We ran r2SCAN on wurtzite HgTe (P6<sub>3</sub>mc) (at 0.5 GPa) and found that its mean atomic volume is 35.2 Å^3/atom. When HgTe (F-43m) at ambient pressure is measured, the volume is 33.50 Å³/atom (diffraction).

When MgAgHgSn (F-43m) is calculated with PET-OMAD-S (machine-learned potential), the mean atomic volume is 20.9 Å^3/atom.

When TaNbP2 (Imm2) (Imm2 order with 33% unlike pairs) is calculated with PBEsol, the mean atomic volume is 15.5 Å^3/atom.

When CSi<sub>11</sub> (C2) is calculated with PBE, the mean atomic volume is 18.4 Å^3/atom.

When TiSe2 (P42/nmc) is calculated with GFN1-xTB (tight binding) (remark: doubtful), the mean atomic volume is 19.5 Å^3/atom. As measured, TiSe2 (P-3m1) has a volume of 21.80 Å³/atom (diffraction).

When SnSi3O8 (P-4m2) is calculated with PBEsol, the mean atomic volume is 19.5 Å^3/atom.

We ran MACE-MPA-0 (machine-learned potential) on BaPd2P2 (I4/mmm) (started as C2/m) and found that its mean atomic volume is 19.6 Å^3/atom.

We ran PBEsol on zircon-type LaPO<sub>4</sub> and found that its mean atomic volume is 13.6 Å^3/atom. Experiment gives LaPO4 (P21/c) a volume of 12.74 Å³/atom (diffraction).

We ran PET-OMAD-S (machine-learned potential) on Ba2Ru2N3F3 (Fmm2) (-1.6% uniaxial strain along [100]) and found that its mean atomic volume is 18.6 Å^3/atom.

When ZrAl<sub>2</sub>SrO<sub>6</sub> (P4/mmm) (at 2 GPa) is calculated with r2SCAN, the mean atomic volume is 9.9 Å^3/atom.

When NiPdFeMn (Pmm2) is calculated with PET-OMat-S (machine-learned potential), the mean atomic volume is 13.1 Å^3/atom.

When PbSnS<sub>2</sub> (P4mm) is calculated with rev-vdW-DF2, the mean atomic volume is 25.4 Å^3/atom.

When Y2Sc5AlN8 (P4/mmm) is calculated with r2SCAN, the mean atomic volume is 11.9 Å^3/atom.

When FeMn<sub>5</sub>Ge<sub>2</sub> (Amm2) is calculated with PBEsol, the mean atomic volume is 11.5 Å^3/atom.

We ran AM05 on Al<sub>2</sub>CuAgNi<sub>2</sub> (Amm2) (+1.2% biaxial strain in the (001) plane) and found that its mean atomic volume is 15.2 Å^3/atom.

We ran GFN1-xTB (tight binding) on Ga4PAs3 (Amm2) (-1.5% biaxial strain in the (001) plane) and found that its mean atomic volume is 23.3 Å^3/atom.

We ran SevenNet-l3i5 (machine-learned potential) on Cl$_6$K$_2$Ti (Fm-3m) and found that its mean atomic volume is 28.0 Å^3/atom. As measured, it has a volume of 26.08 Å³/atom (diffraction).

We ran rev-vdW-DF2 on hexagonal BN (+2% uniaxial strain along [0001]) and found that its mean atomic volume is 9.1 Å^3/atom. As measured, unstrained BN (P63/mmc) has a volume of 9.04 Å³/atom (diffraction).

We ran PBE on RuNbO4 (Cmmm) (+1.2% biaxial strain in the (001) plane) and found that its mean atomic volume is 11.6 Å^3/atom.

When 2H-SiC (P63mc) (+0.5% uniaxial strain along [0001]) is calculated with GFN1-xTB (tight binding), the mean atomic volume is 11.4 Å^3/atom. In the lab, unstrained SiC (P63mc) shows a volume of 10.34 Å³/atom (diffraction).

When ordered In<sub>0.5</sub>Ga<sub>1.5</sub>O<sub>3</sub> (Cm) (+2% biaxial strain in the (010) plane) is calculated with GFN1-xTB (tight binding), the mean atomic volume is 12.2 Å^3/atom.

We ran PBEsol on Ge<sub>3</sub>Hf<sub>3</sub>N<sub>8</sub> (P-6) and found that its mean atomic volume is 14.5 Å^3/atom.

When ZrSe<sub>2</sub> (Fm-3m) is calculated with SevenNet-l3i5 (machine-learned potential), the mean atomic volume is 24.4 Å^3/atom.

When LaLiSb<sub>2</sub> (P4/nmm) (-0.75% biaxial strain in the (001) plane) is calculated with PET-MAD-S 1.6 (machine-learned potential), the mean atomic volume is 26.6 Å^3/atom.

We ran PET-OMAD-S (machine-learned potential) on rock salt RbBr (Fm-3m) (-3% uniaxial strain along [001]) and found that its mean atomic volume is 39.2 Å^3/atom. Experimentally, unstrained RbBr (Fm-3m) has a volume of 40.65 Å³/atom (diffraction).

When CoNiSi (F-43m) is calculated with r2SCAN (remark: doubtful), the mean atomic volume is 12.7 Å^3/atom.

When AlBP<sub>2</sub> (P-4m2) is calculated with MACE-MPA-0 (machine-learned potential), the mean atomic volume is 15.8 Å^3/atom.

When ordered Ga<sub>0.75</sub>Al<sub>0.25</sub>Sb (R3m) (+2% uniaxial strain along [0001]) is calculated with RPBE, the mean atomic volume is 31.8 Å^3/atom.

We ran SevenNet-l3i5 (machine-learned potential) on Al<sub>2</sub>CuTlO<sub>4</sub> (P-6m2) and found that its mean atomic volume is 11.8 Å^3/atom.

When Mg<sub>3</sub>Sr (P6<sub>3</sub>/mmc) (+2.25% biaxial strain in the (0001) plane) is calculated with PBEsol, the mean atomic volume is 30.0 Å^3/atom.

We ran PBEsol on ZrCrO5 (Pm) and found that its mean atomic volume is 12.2 Å^3/atom.

When ordered Mg<sub>0.5</sub>Zn<sub>0.5</sub>Si<sub>0.5</sub>Ge<sub>0.5</sub>O<sub>3</sub> (R3) (-3% biaxial strain in the (0001) plane) is calculated with PET-OMat-S+D3(BJ) (machine-learned potential), the mean atomic volume is 9.1 Å^3/atom.